Computed values

| compound | symmetry | system | functional | remark | result | experimental value |
|---|---|---|---|---|---|---|
| LiCoSc2 | Fm-3m, cubic | using the LiRhSc2 cell parameters | DFT-PBEsol | doubtful: differences from other cells or methods may come from unequal k-meshes, smearings or other settings; without LO-TO splitting | highest zone-center phonon frequency 396 cm⁻¹ | - |
| hexagonal LiO | - | under biaxial strain of +0.75% in the (0001) plane | DFT-PBEsol | - | static dielectric constant 9.3 | - |
| Ba4InNbO8 | C2/m, monoclinic | - | MACE-MPA-0 (machine-learned potential) | - | volume 17.3 Å³ per atom | - |
| PbSnZnSe3 | P3m1, trigonal | - | rev-vdW-DF2 | - | calculated band gap 0.00 eV | - |
| Nb4CP3 | P3m1, trigonal | - | PET-MAD-S 1.6 (machine-learned potential) | without LO-TO splitting | highest zone-center phonon frequency 582 cm⁻¹ | - |
| HfNb2N3 | P2/m, monoclinic | under an applied pressure of 15 GPa | DFT-r2SCAN | - | density of states within about 0.4 eV of the Fermi level 0.369 states/eV per atom | - |
| Ta5Co11 | P4mm, tetragonal | - | MACE-MPA-0 (machine-learned potential) | - | volume 12.8 Å³ per atom | - |
| Sr6GaN5 | P6_3/mcm, hexagonal | - | MACE-MPA-0 (machine-learned potential) | - | shear modulus (Hill average) 26.79 GPa; Young's modulus (Hill average) 69.99 GPa; elastic constant C11 107.6 GPa; elastic constant C12 46.39 GPa; elastic constant C13 28.82 GPa; elastic constant C33 118.7 GPa | - |
| 2H-GaAs | - | - | DFT-r2SCAN | - | shear modulus (Hill average) 46.48 GPa; Young's modulus (Hill average) 115.3 GPa; elastic constant C11 142.3 GPa; elastic constant C12 47.49 GPa; elastic constant C13 30.52 GPa | GaAs (phase not stated): shear modulus = 46.6 GPa (isotropic average); GaAs (zincblende, F-43m): Young's modulus = 120 GPa |
| C | Fd-3m, cubic | under biaxial strain of -3% in the (001) plane | DFT-PBEsol | - | volume 5.3 Å³ per atom | unstrained C (Fd-3m): volume = 5.67 Å³/atom (313 K, diffraction) |
| YAlO3 | R-3c, rhombohedral | uniaxial strain ε = +1.5% along [0001] | DFT-PBEsol | - | lattice constant a 5.243 Å; lattice constant c 12.79 Å; density 5.364 g/cm³; mean distance to the nearest neighbour 1.959 Å; shortest distance from Y to its first shell of neighbours 2.227 Å; longest distance from Y to its first shell of neighbours 2.227 Å | unstrained YAlO3 (perovskite, Pnma): density = 5.35 g/cm³ (from unit-cell volume) |
| Ta3Nb3C2N4 | Cm, monoclinic | under an applied pressure of 2.5 GPa | DFT-PBEsol | - | volume 10.5 Å³ per atom | - |
| RbAgCuBr4 | P4/nmm, tetragonal | - | DFT-PBEsol | - | formation energy -0.71 eV per atom | - |
| HfSSe | P2/m | +3% biaxial strain in the (100) plane, other dimensions held | rev-vdW-DF2 | - | calculated band gap 0.72 eV | - |
| Ge3Si3N8 | Pm, monoclinic | (010) biaxial strain, ε∥ = +2%, ε⊥ = 0 | DFT-PBEsol | - | mean distance to the nearest neighbour 1.784 Å; shortest distance from N to its first shell of neighbours 1.757 Å; longest distance from N to its first shell of neighbours 1.902 Å | - |
| ε-FeSi | - | under an applied pressure of 4 GPa | GW (G0W0@PBE) | doubtful: the step to a band edge, which was taken from another method's bands, may not hold here | calculated band gap 0.20 eV | FeSi (B20, P213) at ambient pressure: band gap = 0.06 eV (approximate value) |